Calculated properties

Compound; Symmetry; Case; Functional; Volume [Å³ per atom]; measured
rhombohedral MgHgS2; R3m; -; r²SCAN; 24.3; -
tetragonal Al8NP7; P-4m2; 1.5 GPa; GGA-PBEsol; 18.5; -
Ni3In; P63/mmc; -0.8% uniaxial strain along [1-100]; GGA-PBEsol; 12.5; -
cubic CrAl4; Im-3m; -; HISS; 17.6; -
BaSrZnMoO6; F-43m; -; r²SCAN; 12.9; -
monoclinic Ta5Pt; P2/m; -; EAM (force field); 17.9; -
tetragonal CdHgTe2; P-4m2; (4+4) SL; GGA-PBEsol; 34.4; -
monoclinic AlB2AsPSb; Cm; -; r²SCAN; 17.5; -
rhombohedral Mg5STe4; R3m; -; GGA-PBEsol; 31.0; -
tetragonal lithium peroxide (LiO); P42/mnm; -; GGA-PBEsol; 9.7; LiO (P63/mmc): volume = 8.37 Å³/atom (diffraction)
tetragonal PdCu3; I4/mmm; -; PET-MAD-S 1.6 (machine-learned potential); 12.4; PdCu3 (P4/mmm): volume = 12.50 Å³/atom (diffraction)
NbAu2Zn3; P4/mmm; -; r²SCAN+rVV10; 15.5; -
ZrNbVN3; P-3m1; -; MS-PBEl; 10.4; -
Ba3La3YO9; R3; -; r²SCAN; 19.2; -
cubic Cs3OI; Pm-3m; -; TM; 39.5; -
tetragonal PbCd4SeTe4; I4/mmm; -; HSE; 28.2; -
orthorhombic W3SnSe4Te4; Pmm2; -; rVV10; 26.2; -
trigonal magnesium telluride (MgTe); P-3m1; -; r²SCAN+D3(BJ); 32.8; MgTe (P63mc): volume = 32.42 Å³/atom (diffraction)
orthorhombic SrHg2Al2; Fmmm; -; GGA-PBEsol; 22.9; -
triclinic BeAg2HfTe3Se; P1; -; PET-OMAD-S (machine-learned potential); 27.7; -
trigonal Mg3Pt2ZnSi2; P3m1; -; r²SCAN+rVV10; 16.2; -
monoclinic NaLiZn2I6; Cm; -; PET-MAD-S 1.6 (machine-learned potential); 34.8; -
tetragonal Hf2Au3; P4/nmm; -; MACE-MPA-0 (machine-learned potential); 18.9; -
BaSrF4; P4/nmm; 2 + 2 superlattice; r²SCAN; 17.9; -
rhombohedral Sr2PtAl; R3m; -2% uniaxial deformation along [11-20]; MACE-MPA-0 (machine-learned potential); 33.8; -
cubic YCd5; F-43m; -; GGA-PBEsol; 22.4; -
tetragonal RbKTe; P4/nmm; -; PBEsol+D3; 42.2; -
monoclinic Ta3W5N8; C2/m; -; MACE-MPA-0 (machine-learned potential); 10.4; -
cubic Co2SiGe3; Pn-3m; -; r²SCAN; 14.0; -
cubic RbLiO; F-43m; -; GGA-PBEsol; 18.4; RbLiO (Pnma): volume = 17.11 Å³/atom (diffraction)
orthorhombic silicon ditelluride (SiTe2); Ibam; +0.75% equibiaxial strain in (001); vdW-DF3-opt1; 33.3; -
tetragonal SrRhSn; P4/nmm; +2% uniaxial deformation along [110]; r²SCAN; 26.0; -